Calculated properties

Ti$_3$MgLa$_2$Ba$_2$O$_{12}$ in No. 166 by r2SCAN → E$_{form}$ -3.46 eV atom⁻¹
SiTe in No. 36 by r2SCAN+rVV10 → E$_{form}$ -0.02 eV atom⁻¹
TiLuSi in No. 129 by r2SCAN → E$_{form}$ -0.73 eV atom⁻¹
Fe$_3$CrZr$_2$ in No. 38 by r2SCAN → E$_{form}$ -0.09 eV atom⁻¹
Ta4Co3 in P6/mmm by r2SCAN+rVV10 → E$_{form}$ -0.10 eV atom⁻¹
CrTi$_{15}$Si$_{16}$ in No. 8 by r2SCAN → E$_{form}$ -0.74 eV atom⁻¹
Ni$_5$Mg$_4$Sb$_4$ in No. 160 by r2SCAN+rVV10 → E$_{form}$ -0.37 eV atom⁻¹
Zr$_3$ScO in No. 221 by r2SCAN → E$_{form}$ -1.15 eV atom⁻¹
RuNdAsO in No. 129 by r2SCAN → E$_{form}$ -2.02 eV atom⁻¹
ScCoAsO in P4/nmm by r2SCAN → E$_{form}$ -1.82 eV atom⁻¹
Ba2TiS4 in Pnma, no spin by r2SCANh → E$_{form}$ -2.17 eV atom⁻¹
Zr3PtC in Cmcm by r2SCAN → E$_{form}$ -0.95 eV atom⁻¹
BaTeO$_3$ in No. 11 by HSE06 → E$_{form}$ -1.95 eV atom⁻¹
InY$_4$S$_2$ in No. 63 by r2SCAN → E$_{form}$ -1.53 eV atom⁻¹
Ti$_2$CO in No. 166 by r2SCAN → E$_{form}$ -1.96 eV atom⁻¹
Mo2Ni3Si in P63/mmc by r2SCAN → E$_{form}$ -0.35 eV atom⁻¹
Ga2SiTe in P-4m2 by r2SCAN+rVV10 → E$_{form}$ -0.17 eV atom⁻¹
scheelite WCaO$_4$ by r2SCAN+rVV10 → E$_{form}$ -2.91 eV atom⁻¹; vs lab value: formation enthalpy = -1645 kJ/mol (298 K, Barin's thermochemical tables)
NbNi4Rh in F-43m by r2SCAN → E$_{form}$ -0.26 eV atom⁻¹
Ba2MnRuO6 in C2/m by r2SCAN → E$_{form}$ -2.31 eV atom⁻¹
Ga$_2$MgSiN$_4$ in No. 31 by r2SCAN+rVV10 → E$_{form}$ -1.06 eV atom⁻¹
perovskite ScGdO$_3$ by r2SCAN → E$_{form}$ -3.81 eV atom⁻¹
Al$_{18}$CdCo$_8$Mn$_9$ in No. 12 by r2SCAN → E$_{form}$ -0.34 eV atom⁻¹
SnTi$_4$O$_{10}$ in No. 2 by r2SCAN+rVV10 → E$_{form}$ -3.07 eV atom⁻¹